First-principles data

When tetragonal NbZrSi [No. 129] is calculated with r²SCAN, the mean formation energy of a set of vacancies is 3.15 eV. We ran r2SCAN+rVV10 on trigonal As7Cl3 [No. 147] and found that its shear modulus G is 12 GPa and its modulus of elasticity in tension is 29 GPa. When a neutral Se vacancy in LiSrYbAlSbSe2 [R-3m] is calculated with r²SCAN, the total magnetic moment difference (cell with one vacancy minus perfect cell) is 0.00 μB. When orthorhombic Ca10As2S7 [No. 36] is calculated with HSE, the calculated band gap is 1.44 eV. When Ti3Fe2Co4GaGe2 [P3m1] is calculated with r²SCAN, the volume is 12.2 Å^3/atom. We ran HSE on orthorhombic Zn3La4O9 [No. 62] and found that its calculated lowest direct bandgap is 3.43 eV. When tetragonal Au2ZnSiTe4 [No. 81] is calculated with HSE, the E_f is -0.21 eV atom⁻¹. We ran r²SCAN on tetragonal Au4Hf5 [No. 139] and found that its E_f is -0.48 eV atom⁻¹. We ran r²SCAN on tetragonal ReScMgN4 [No. 91] and found that its magnetic moment per atom is 0.00 Bohr magnetons per atom. When hexagonal manganese mononitride (MnN) [No. 194] is calculated with r²SCAN, the volume is 10.7 Å^3/atom. We ran r2SCAN+rVV10 on Ag2CuAsO4 [P1] and found that its shear modulus G is 21 GPa and its modulus of elasticity in tension is 58 GPa. When trigonal strontium metaniobate (SrNb2O6) [No. 162] is calculated with r²SCAN, the B0 is 103 GPa. When a rhombohedral GaIrRu3Ge3(10-14) slab [No. 146] is calculated with r²SCAN, the surface energy γ is 1.93 J m⁻². When a trigonal Au2Mo2CO2(0001) slab [No. 164] is calculated with r²SCAN, the WF is 7.44 eV. When triclinic ScNi8La7O32 [No. 1] is calculated with a learned potential, on a structure that the potential relaxed and DFT didn't, the mean atomic volume of the structure optimised with a machine-learned potential and not with DFT is 12.36 Å^3/atom, the formation energy from a machine-learning potential on its own relaxed structure without DFT relaxation is -1.881 eV atom⁻¹ and the MLP-predicted formation energy with respect to competing phases for a structure relaxed by the MLP only, without DFT is 221 meV atom⁻¹. When orthorhombic Ta3NdO9 [No. 26] (spin polarisation off) is calculated with r²SCAN, the E_f is -3.28 eV atom⁻¹. When tetragonal ferrous selenide (FeSe) [No. 119] is calculated with r2SCAN+rVV10, the shear modulus G is 17 GPa and the modulus of elasticity in tension is 46 GPa. When monoclinic CdSe2O5 [No. 15] is calculated with r2SCAN+rVV10, the shear modulus G is 18 GPa and the modulus of elasticity in tension is 48 GPa. We ran HSE on GaAlN2 [Pna21] and found that its volume is 10.9 Å^3/atom. We ran r2SCAN0 on rhombohedral cadmium(II) chloride (CdCl2) [No. 166] and found that its calculated lowest direct bandgap is 6.27 eV and its ρ is 3.87 g/cm3. In the lab, CdCl2 (R-3m) shows a band gap of 6.4 eV (single crystal, near-normal-incidence reflectance) and a density of 4.05 g/cm³ (given as relative density). When monoclinic BiCa2SbO6 [No. 14] is calculated with r²SCAN, the magnetic moment per atom is 0.00 Bohr magnetons per atom. We ran r²SCAN on trigonal AlCoFe6Ti4 [No. 164] and found that its B0 is 138 GPa. When triclinic Zn20Ge2Si18AsN39 [No. 1] is calculated with r²SCAN, the shear modulus G is 119 GPa and the modulus of elasticity in tension is 300 GPa. When an orthorhombic InBa3As3(100) slab [No. 62] is calculated with r²SCAN, the ionisation energy is 2.79 eV. When rhombohedral lutetium sesquitelluride (Lu2Te3) [No. 166] is calculated with r²SCAN, the B0 is 19 GPa. We ran HSE on hexagonal calcium monoselenide (CaSe) [No. 194] and found that its calculated lowest direct bandgap is 4.02 eV and its bandgap calculated with spin–orbit coupling (SOC) is 2.94 eV. Experiment gives CaSe (NaCl structure, Fm-3m) a band gap of 3.85 eV (2 K, indirect, X-Gamma). Experiment gives CaSe (phase not stated) a smallest direct gap of 4.9 eV (2 K, at X). We ran r²SCAN on orthorhombic Zr4Ge4Si [No. 59] and found that its ρ is 6.87 g/cm3, its E_hull (compound itself excluded from the hull) is 37 meV atom⁻¹, its E_coh per atom is 5.55 eV atom⁻¹ and its total DOS at the Fermi energy is 0.26 per eV per atom. We ran r²SCAN on AlB2-type manganese diboride and found that its Wulff-shape surface energy Σγ_hkl A_hkl/ΣA_hkl is 1.76 J m⁻², its flatness of the Wulff construction is 1.12, its elongation of the equilibrium crystal habit is 1, its sphericity of the Wulff shape is 0.89 and its formation energy of a 5 nm nanoparticle is -0.219 eV atom⁻¹. We ran r²SCAN on a Va(O)[0] center in cubic Nb4Al4Sr7KO24 [No. 215] (O-rich chemical potentials) and found that its defect formation energy is 0.53 eV. We ran r2SCAN+rVV10 on the (021) surface of Sr6Bi2Te3 [C2/m] and found that its surface energy γ is 0.49 J m⁻². When tetragonal Ga2Rh3Nb [No. 129] is calculated with r²SCAN, the shear modulus G is 82 GPa and the modulus of elasticity in tension is 218 GPa. We ran r²SCAN on rhombohedral TiAlBiPbO6 [No. 160] and found that its volume is 12.0 Å^3/atom.